compound, symmetry, system, theory, remark, result, measured
CsCl-type RuSi, "Pm-3m, no. 221", -, DFT (PBEsol), without LO-TO splitting, ω_max(Γ) 238 cm-1, -
Al2AsSb, "P3m1, no. 156", -, DFT (PBEsol), doubtful, average nearest-neighbour interatomic distance 2.521 Å, -
Cl2Co, -, "ultrathin sheet, in-plane strain: +1.2%, biaxial", HSE06 hybrid DFT, -, calculated energy band gap 4.24 eV, -
4H-ZnS, P63mc, +1.6% biaxial strain in the (10-10) plane, DFT (PBEsol), -, hole eff. mass (directional harmonic avg.) 0.407 mₑ; strain-induced change in total energy 3.644 meV/atom; mean in-plane normal stress in the tension-positive convention 2.087 GPa, unstrained ZnS (phase not stated): hole mass 0.57 m_e (average weighted mass)
CoFe2Pd, "P4/mmm, no. 123", -1.2% biaxial strain parallel to (001), DFT (PBE), -, strain perpendicular to the (001) plane 1.544 %, -
Ga2InSb3, "R3, no. 146", -, vdW-DF-C09, -, V/N 31.2 A^3/atom, -
Li2Cu2WS4, I-42m, -, DFT (PBEsol), doubtful: it includes the strain energy of another functional's geometry, formation energy per atom -0.45 eV atom⁻¹, -
Fe, "I4/mmm, no. 139", +1.12% shear deformation between [110] and [001], DFT (PBE), -, average nearest-neighbour interatomic distance 2.430 Å; smallest first-neighbour distance of iron 2.430 Å; longest Fe–neighbour distance in the first coordination sphere 2.539 Å, -
GeO4Si, "Cmmm, no. 65", uniaxial strain ε = +2.4% along [001], DFT (PBEsol), -, longest Ge–neighbour distance in the first coordination sphere 1.907 Å; average Poisson strain -0.747 %, -
Ga2SeTe2, -, sheet, HSE06 hybrid DFT, doubtful: this k-mesh is coarse for a metal, electron work function 5.36 eV, -
Cd2PbSe3, "I-4m2, no. 119", -, PBE+D3(BJ), -, formation energy per atom -0.43 eV atom⁻¹, -
MoSeTe, "R3m, no. 160", -, DFT-LDA, -, formation energy per atom -0.48 eV atom⁻¹, -
CdO2Zn, "Pmc21, no. 26", +1.5% biaxial strain parallel to (010), PBE+D3(BJ), without LO-TO splitting, ω_max(Γ) 530 cm-1, -
alpha-CsCl, Pm-3m, +0.75% biaxial strain in the (110) plane, DFT (PBE), -, static dielectric constant ε_0 10.4, unstrained CsCl (Pm-3m): static permittivity 7.2 (table mostly at 300 K)
Na2O, "Pn-3m, no. 224", at the lattice parameters of Ag2O, LDA+U, without LO-TO splitting, ω_max(Γ) 614 cm-1, -
Sn5SSe4, R-3m, +0.5% biaxial strain in the (0001) plane, DFT-LDA, -, V/N 25.2 A^3/atom, -
Al3As2P, "P3m1, no. 156", at the lattice parameters of Ga3PAs2, B3LYP, -, calculated E_g (direct) 3.270 eV, -
W2SSe3, P-6m2, -, SevenNet-l3i5+D3(BJ) (machine-learned potential), -, formation energy per atom -0.67 eV atom⁻¹, -
FePd2Pt, Pmmm, -, PET-OMat-S (machine-learned potential), -, V/N 14.2 A^3/atom, -
3C-SiC, F-43m, -, DFT-LDA, doubtful: it includes the strain energy of another functional's geometry, formation energy per atom -0.27 eV atom⁻¹, "formation enthalpy -65.3 kJ/mol (β, cubic, 298 K)"
Al2GaN3, "P3m1, no. 156", -, HSE06 hybrid DFT, -, calculated energy band gap 4.27 eV, "Al2GaN3 (alloy, P63mc): band gap 4.87 eV (film, optical transmittance and reflectance)"
As3BiGaIn3, "Amm2, no. 38", -, DFT-LDA, without LO-TO splitting, ω_max(Γ) 219 cm-1, -
FeI4Mn, -, ultrathin sheet, HSE06 hybrid DFT, not the ground state, total magnetic moment per atom 1.50 μB per atom, -
Au2FeNi, "P4/mmm, no. 123", -, vdW-DF-C09, not the ground state, average DOS within approximately ±0.2 eV of the Fermi level 1.346 states/eV per atom; mean Fermi velocity ⟨v_F⟩ 2.252 10⁵ m/s; spin polarization ratio near the Fermi energy -75.44 %; max. atomic spin moment m_s 3.096 μB, -
ReS4W, "P21/m, no. 11", P = 6 GPa, PBE+D3(BJ), -, unit-cell parameter a 5.611 Å; b-axis lattice constant 3.120 Å; unit-cell parameter c 11.24 Å; crystallographic density D_x 8.495 g/cm3; average nearest-neighbour interatomic distance 2.375 Å; average distance from the S site to its 3 nearest neighbors 2.402 Å, -
dyscrasite (Ag3Sb), "Pmm2, no. 25", "(001) biaxial strain, ε_∥ = +1%, ε_⊥ = 0", DFT (PBE), -, average DOS within approximately ±0.2 eV of the Fermi level 0.281 states/eV per atom, -
Al4AsGaP4, "R3m, no. 160", P = 6 GPa, DFT-LDA, -, hole eff. mass (directional harmonic avg.) 0.328 mₑ, -
MgO2Zn, "P3m1, no. 156", -, SevenNet-l3i5 (machine-learned potential), -, formation energy per atom -2.04 eV atom⁻¹, -
Al2AsGa3Sb4, "R3m, no. 160", -, DFT-LDA, doubtful, average DOS within approximately ±0.2 eV of the Fermi level 0.024 states/eV per atom, -
antifluorite Mg2Sn, "Fm-3m, no. 225", -, r2SCAN meta-GGA, -, V/N 25.8 A^3/atom, volume 25.73 Å³/atom (diffraction)
AgCuAl2, P4mm, -, DFT (PBEsol), -, average DOS within approximately ±0.2 eV of the Fermi level 0.370 states/eV per atom, -
AlInN2, "P-6m2, no. 187", P = 8 GPa, DFT (PBE), -, V/N 12.4 A^3/atom, -